Calculated properties

Task: estimate the PBE+D3(BJ) result for a two-dimensional (2D) nanosheet of trigonal Ga<sub>2</sub>TeSe [P3m1] (2 layers).
Answer: calculated lowest direct bandgap 1.064 eV
When GaTe0.5Se0.5 (alloy, monoclinic, C2/m) is measured, the band gap is 1.8 eV (nanostructure, photoluminescence).

Q: What does DFT (PBE) give for the Co<sub>Cu</sub> defect (site 1 of 2) in enargite (Cu<sub>3</sub>AsS<sub>4</sub>) (1 in 12)?
A: The lattice parameter along the a axis is 7.492 angstrom, the length of lattice vector b is 6.465 angstrom, the lattice parameter c is 6.192 angstrom, the ⟨d<sub>NN</sub>⟩ (dopant site, 4-fold coordination) is 2.204 angstrom and the atomic volume change ΔΩ/Ω<sub>0</sub> is 0.221 %.

Q: What does DFT (PBEsol) give for a (10-10) slab of delta-AuSn [P6<sub>3</sub>/mmc] (11.3 Å film)?
A: The N(E) within ~0.2 eV of E<sub>F</sub> is 0.504 states/eV per atom.

Task: estimate the HSE06 hybrid DFT result for rhombohedral In<sub>2</sub>AlGaO<sub>6</sub> [R3] (remark: doubtful: it includes the strain energy of another functional's geometry).
Answer: InAlO<sub>3</sub>–InGaO<sub>3</sub> mixing energy (R3c endmembers as reference) 3.451 meV per atom

Q: What does MACE-MPA-0 (machine-learned potential) give for a (110) slab of CsCl-type RuSi (10.4 Å film)?
A: The surface energy is 1.70 J/m^2.

Q: What does revPBE give for a (100) slab of tetragonal Sr<sub>2</sub>HfSnO<sub>6</sub> [I4/m] (5.7 Å film)?
A: The IP is 4.85 eV.

Task: estimate the DFT (PBEsol) result for rhombohedral Zn<sub>3</sub>S<sub>2</sub>Se [R3].
Answer: lattice parameter along the a axis 6.668 angstrom and lattice parameter c 18.96 angstrom

Q: What does DFT-LDA give for a (110) slab of tetragonal Sc<sub>3</sub>InAlN<sub>5</sub> [I4mm] (4.4 Å film) (remark: doubtful: it includes the strain energy of another functional's geometry)?
A: The surface energy is 1.29 J/m^2.

Task: estimate the r2SCAN meta-GGA result for a (001) slab of orthorhombic CsI<sub>3</sub> [Pnma] (15.1 Å film).
Answer: average distance from each atom to its closest neighbor 3.152 angstrom, film thickness (nucleus to nucleus) 15.15 angstrom and shortest nearest-neighbor distance 2.826 angstrom

Q: What does PET-MAD-S 1.6 (machine-learned potential) give for a neutral Hf vacancy in HfTaC2 [R-3m] (28-atom cell, from the pure elements)?
A: The formation energy is 6.21 eV.

Q: What does DFT (PBE) give for a (001) slab of monoclinic HfTiO<sub>4</sub> [P2/c] (5.0 Å film)?
A: The E<sub>vac</sub> − E<sub>CBM</sub> is 3.10 eV.

Q: What does MACE-MPA-0 (machine-learned potential) give for rhombohedral Al<sub>6</sub>WO<sub>12</sub> [R-3]?
A: The C<sub>44</sub> is 134.9 GPa, the max. Γ phonon freq. (computed cell) is 843.9 1/cm, the Poisson's ratio (Hill) is 0.286, the longitudinal wave velocity of the polycrystalline aggregate is 8.360 km s⁻¹, the transverse wave speed c<sub>T</sub> in a polycrystalline solid is 4.576 km s⁻¹ and the Debye temperature (elastic) is 721.3 K.